Task: estimate the DFT-LDA result for Fe2CuAuAs2 in P-4m2.
Answer: DOS near E_F (about ±0.2 eV) 0.946 states/eV per atom, electron spin polarization in an energy window around E_F -53.74 % and highest spin moment of any atom 2.071 μB

Q: What does r²SCAN give for ReSnS2Te2 in Imm2 (+0.5% biaxial strain in the (100) plane)?
A: The DOS near E_F (about ±0.4 eV) is 0.355 states/eV per atom, the strain energy E_s is 0.105 meV per atom and the average in-plane normal stress (+ tensile, − compressive) is 0.259 GPa.

Q: What does PBE+D3(BJ) give for Bi3Te2Se in P-3m1?
A: The V/N is 32.1 Å³/atom.

Q: What does DFT-LDA give for GaSb3Se3Te3 in Cm (remark: doubtful)?
A: The DOS near E_F (about ±0.2 eV) is 0.054 states/eV per atom.

Task: estimate the revTPSS result for PtPdSbAs in P3m1.
Answer: theoretical band-gap energy 0.00 eV

Task: estimate the r²SCAN result for Zn5Mg3S8 in Pm (ε_biax = +2% in the (100) plane, all other strains zero).
Answer: directional harmonic mean hole mass ⟨1/m_h*⟩⁻¹ 0.598 m₀, strain energy E_s 7.762 meV per atom and average in-plane normal stress (+ tensile, − compressive) 2.947 GPa

Q: What does GGA-PBE give for Mg3HgS4 in Cm?
A: The average nearest-neighbor distance at the 4-coordinate Mg site is 2.472 Å.

Q: What does optB88-vdW give for rock salt vanadium carbide in Fm-3m?
A: The DOS near E_F (about ±0.2 eV) is 0.590 states/eV per atom, the mean Fermi speed is 4.490 10⁵ m/s, the VRH shear modulus G is 210.8 GPa, the Young's modulus E in the Hill approximation is 513.8 GPa, the elastic stiffness coefficient c11 is 638.1 GPa and the elastic stiffness coefficient c12 is 137.2 GPa.
Experiment gives it a shear modulus of 157 GPa (298 K) and a Young's modulus of 430 GPa (polycrystal, ultrasonic).

Q: What does revPBE give for CsNaF2 in R-3m (+1.5% biaxial strain in the (0001) plane) (remark: doubtful)?
A: The directional harmonic mean hole mass ⟨1/m_h*⟩⁻¹ is 3.247 m₀.

Q: What does MACE-MPA-0+D3(BJ) (machine-learned potential) give for lanthanum aluminate (LaAlO3) in Cmcm?
A: The enthalpy of formation is -3.52 eV atom⁻¹.
In experiments on La2Al2O6 (R-3c), the formation enthalpy is -3588 kJ/mol (298 K).

Task: estimate the PET-OMat-S (machine-learned potential) result for Al5BN3P3 in Cm (under 12 GPa).
Answer: V/N 12.2 Å³/atom

Task: estimate the SevenNet-0 (machine-learned potential) result for InScN2 in P4/mmm (ε_[001] = +2%, uniaxial).
Answer: strain energy E_s 3.009 meV per atom and tension-positive uniaxial stress 3.879 GPa

Q: What does GGA-PBE give for Ga3InSe3S in P3m1 (remark: doubtful: it includes the strain energy of another functional's geometry)?
A: The enthalpy of formation is -0.55 eV atom⁻¹.

Q: What does GGA-PBEsol give for Al4ScBN6 in P3m1?
A: The lattice parameter along the a axis is 3.094 Å, the c is 14.98 Å, the density is 3.313 g/cm^3, the average nearest-neighbor distance ⟨d_NN⟩ is 1.825 Å, the shortest B nearest-neighbour distance is 1.477 Å and the distance from B to its farthest first-shell neighbor is 1.477 Å.

Q: What does DFT-LDA give for CdSO4 in F-43m (at 1.5 GPa)?
A: The V/N is 22.6 Å³/atom.
Experimentally, CdSO4 (Pmn21) at ambient pressure has a volume of 12.12 Å³/atom (diffraction).

Task: estimate the r²SCAN result for Ni2GeSi in Pmc2_1 (ε_[010] = -1.5%, uniaxial).
Answer: DOS near E_F (about ±0.2 eV) 0.259 states/eV per atom, strain energy E_s 1.226 meV per atom and tension-positive uniaxial stress -1.916 GPa

Task: estimate the GGA-PBEsol result for CdSnP2 in R3m (-2.4% uniaxial strain along [1-100]).
Answer: theoretical band-gap energy 0.00 eV
Experiment gives unstrained CdSnP2 (chalcopyrite, I-42d) a band gap of 1.17 eV.

Task: estimate the HSE06@PBE result for anatase-type tin dioxide (under biaxial strain of -3% in the (100) plane).
Answer: theoretical E_g (direct) 4.126 eV
Experiment gives unstrained SnO2 (rutile, P42/mnm) a band gap of 3.7 eV.

Task: estimate the SevenNet-l3i5 (machine-learned potential) result for strontium aluminum niobate (Sr2AlNbO6) in P4/mmm.
Answer: lowest q = 0 optical phonon frequency ν_opt (minus sign if imaginary) -38.01 1/cm

Q: What does PW91 give for cadmoselite (cadmium selenide) (ε_biax = +1.6% in the (0001) plane, all other strains zero)?
A: The lowest q = 0 optical phonon frequency ν_opt (minus sign if imaginary) is 36.07 1/cm.

Task: estimate the HSE result for Sr3ZrTiRuO9 in P3m1 (-2.4% uniaxial strain along [0001]).
Answer: magnetic moment per atom 0.13 Bohr magnetons per atom

Task: estimate the GGA-PBEsol result for GeBi2Sb2Te7 in P3m1 (applied [1-100]–[0001] shear of +0.75%).
Answer: theoretical band-gap energy 0.27 eV

Task: estimate the r²SCAN result for NbTa6C7 in Immm (under biaxial strain of +0.5% in the (001) plane).
Answer: distance from C to its farthest first-shell neighbor 2.250 Å and lattice strain perpendicular to the (001) planes -0.279 %

Q: What does PBE+D3(BJ) give for AlAuSSe in Pmm2?
A: The enthalpy of formation is -0.30 eV atom⁻¹.